Calculated properties

compound & space group & system & theory & remark & result & observed \\
\hline
Hf2N6Ti3Zr & Cm, No. 8 & (001)-plane biaxial strain: +1% & DFT (PBEsol) & - & unit-cell parameter a 13.64 Å; unit-cell edge length b 3.135 Å; c-axis lattice parameter 6.161 Å; volumetric mass density 8.764 g/cc; mean distance to the closest neighbouring atom 2.136 Å; distance from titanium to the closest atom in its first coordination shell 2.062 Å & - \\
ZrTi7Si8 & Pmmm & +1% uniaxial strain along [100] & DFT (PBEsol) & - & unit-cell parameter a 4.201 Å; unit-cell edge length b 7.296 Å; c-axis lattice parameter 7.618 Å; volumetric mass density 4.630 g/cc; mean distance to the closest neighbouring atom 2.608 Å; distance from silicon to the closest atom in its first coordination shell 2.574 Å & - \\
ordered Sn0.25Ge0.75 & P3m1, No. 156 & (0001)-plane biaxial strain: +0.8% & DFT (PBEsol) & - & unit-cell parameter a 4.187 Å; c-axis lattice parameter 6.855 Å; volumetric mass density 5.370 g/cc; mean distance to the closest neighbouring atom 2.522 Å; distance from tin to the closest atom in its first coordination shell 2.600 Å; largest Sn–ligand distance in the first coordination shell 2.654 Å & - \\
ordered Zr0.5Ti0.5N & R-3m, No. 166 & - & DFT (PBEsol) & - & unit-cell parameter a 3.106 Å; c-axis lattice parameter 15.15 Å; volumetric mass density 6.575 g/cc; mean distance to the closest neighbouring atom 2.169 Å & - \\
NaEu2AlP3 & C2/m & - & PBE+U & - & unit-cell parameter a 13.45 Å; unit-cell edge length b 8.978 Å; c-axis lattice parameter 11.56 Å; angle between the a and c axes of the conventional cell 108.4 deg & - \\
Hf2CN & C2 & +1.5% biaxial strain in the (001) plane & DFT (PBE) & - & unit-cell parameter a 5.719 Å; unit-cell edge length b 9.905 Å; c-axis lattice parameter 5.601 Å; volumetric mass density 12.79 g/cc; mean distance to the closest neighbouring atom 2.301 Å; distance from carbon to the closest atom in its first coordination shell 2.293 Å & - \\
ZrTiSiGe & Pm & at 3 GPa & DFT (LDA) & - & unit-cell parameter a 5.121 Å; unit-cell edge length b 3.685 Å; c-axis lattice parameter 6.701 Å; volumetric mass density 6.298 g/cc; mean distance to the closest neighbouring atom 2.536 Å; distance from silicon to the closest atom in its first coordination shell 2.452 Å & - \\
BC2GaNa2 & P-6m2, No. 187 & - & DFT (PBEsol) & doubtful & unit-cell parameter a 3.166 Å; mean distance to the closest neighbouring atom 2.124 Å & - \\
monoclinic gallium sesquisulfide & Cc, No. 9 & - & DFT (PBE) & - & unit-cell parameter a 11.44 Å; unit-cell edge length b 6.550 Å; c-axis lattice parameter 7.126 Å; volumetric mass density 3.424 g/cc; mean distance to the closest neighbouring atom 2.271 Å; angle between the a and c axes of the conventional cell 121.1 deg & a = 11.127, b = 6.412, c = 7.038 Å (monoclinic alpha'-Ga2S3, 300 K, powder XRD, on the paper's own axes), density = 3.7 g/cm³ \\
zinc metastannate & C2/m, No. 12 & [010] axis strained uniaxially by +2% & DFT (PBEsol) & - & unit-cell parameter a 12.74 Å; unit-cell edge length b 3.305 Å; c-axis lattice parameter 6.051 Å; volumetric mass density 6.241 g/cc; mean distance to the closest neighbouring atom 1.964 Å; distance from oxygen to the closest atom in its first coordination shell 1.922 Å & - \\
NiSc6Te2 & P-62m, No. 189 & - & DFT (PBEsol) & - & unit-cell parameter a 7.685 Å; c-axis lattice parameter 3.683 Å; volumetric mass density 5.144 g/cc; mean distance to the closest neighbouring atom 2.819 Å; distance from nickel to the closest atom in its first coordination shell 2.599 Å; largest Ni–ligand distance in the first coordination shell 2.599 Å & a = 7.741 Å (polycrystal, 295 K, powder X-ray diffraction) \\
O5TiW & Pmn2_1, No. 31 & - & DFT (PBE) & - & unit-cell parameter a 3.814 Å; unit-cell edge length b 3.918 Å; c-axis lattice parameter 12.69 Å; volumetric mass density 5.458 g/cc; mean distance to the closest neighbouring atom 1.817 Å & - \\
ordered Sc0.8In0.2N & C2/m, No. 12 & [001] axis strained uniaxially by -1.6% & DFT (PBEsol) & - & unit-cell parameter a 10.54 Å; unit-cell edge length b 3.207 Å; c-axis lattice parameter 7.676 Å; volumetric mass density 5.328 g/cc; mean distance to the closest neighbouring atom 2.205 Å; distance from indium to the closest atom in its first coordination shell 2.303 Å & - \\
AuI4In & C2/m, No. 12 & at a pressure of 1 GPa & PBE+D3(BJ) & - & unit-cell parameter a 13.34 Å; unit-cell edge length b 4.186 Å; c-axis lattice parameter 7.241 Å; volumetric mass density 6.838 g/cc; mean distance to the closest neighbouring atom 2.929 Å; distance from iodine to the closest atom in its first coordination shell 2.911 Å & - \\
C3NiSb4 & I-42m, No. 121 & at a pressure of 4 GPa & DFT (PBE) & - & unit-cell parameter a 5.274 Å; c-axis lattice parameter 10.28 Å; volumetric mass density 6.761 g/cc; mean distance to the closest neighbouring atom 2.239 Å; average distance from the Sb site to its 4 nearest neighbors 2.265 Å & - \\
Li3CuB4C4 & P2/m & -1.5% uniaxial strain along [001] & DFT (PBE) & - & unit-cell parameter a 4.766 Å; unit-cell edge length b 2.765 Å; c-axis lattice parameter 7.354 Å; volumetric mass density 3.047 g/cc; mean distance to the closest neighbouring atom 1.805 Å; distance from boron to the closest atom in its first coordination shell 1.587 Å & - \\
CSiSn2 & R3m, No. 160 & (0001)-plane biaxial strain: +1% & DFT (PBE) & - & unit-cell parameter a 3.960 Å; c-axis lattice parameter 19.63 Å; volumetric mass density 5.186 g/cc; mean distance to the closest neighbouring atom 2.180 Å; distance from silicon to the closest atom in its first coordination shell 1.897 Å; largest Si–ligand distance in the first coordination shell 1.897 Å & - \\
AuIn2Sb2 & P-3m1, No. 164 & at a pressure of 2 GPa & DFT (PBE) & - & unit-cell parameter a 3.337 Å; c-axis lattice parameter 25.70 Å; volumetric mass density 8.980 g/cc; mean distance to the closest neighbouring atom 3.142 Å & - \\
ordered Mg0.25Zn0.75O & I-42m, No. 121 & (001)-plane biaxial strain: +1.5% & DFT (PBE) & - & unit-cell parameter a 4.690 Å; c-axis lattice parameter 9.031 Å; volumetric mass density 4.755 g/cc; mean distance to the closest neighbouring atom 1.998 Å; distance from zinc to the closest atom in its first coordination shell 2.012 Å; largest Zn–ligand distance in the first coordination shell 2.012 Å & - \\
As2PYZn3 & P-6m2, No. 187 & (11-20)-plane biaxial strain: +1.5% & DFT (LDA) & - & unit-cell parameter a 4.426 Å; c-axis lattice parameter 10.45 Å; volumetric mass density 4.429 g/cc; mean distance to the closest neighbouring atom 2.389 Å; distance from zinc to the closest atom in its first coordination shell 2.290 Å; largest Zn–ligand distance in the first coordination shell 2.608 Å & - \\
CoGeIr & P6_3/mmc, No. 194 & at a pressure of 6 GPa & DFT (PBEsol) & - & unit-cell parameter a 4.008 Å; c-axis lattice parameter 5.324 Å; volumetric mass density 14.52 g/cc; mean distance to the closest neighbouring atom 2.430 Å; distance from cobalt to the closest atom in its first coordination shell 2.314 Å; largest Co–ligand distance in the first coordination shell 2.314 Å & - \\
B3Hg5Ni7 & Pmma, No. 51 & - & DFT (PBE) & - & unit-cell parameter a 10.58 Å; unit-cell edge length b 2.885 Å; c-axis lattice parameter 13.10 Å & - \\
GaO6Sc3 & R3, No. 146 & - & DFT (r2SCAN) & - & unit-cell parameter a 5.262 Å; c-axis lattice parameter 14.06 Å; volumetric mass density 4.439 g/cc; mean distance to the closest neighbouring atom 2.016 Å; distance from scandium to the closest atom in its first coordination shell 2.042 Å; largest Sc–ligand distance in the first coordination shell 2.209 Å & - \\
Sr2ZrTiO6 & Amm2 & - & DFT (PBE) & - & unit-cell parameter a 4.074 Å; unit-cell edge length b 8.090 Å; c-axis lattice parameter 8.145 Å; volumetric mass density 5.077 g/cc; mean distance to the closest neighbouring atom 2.130 Å & - \\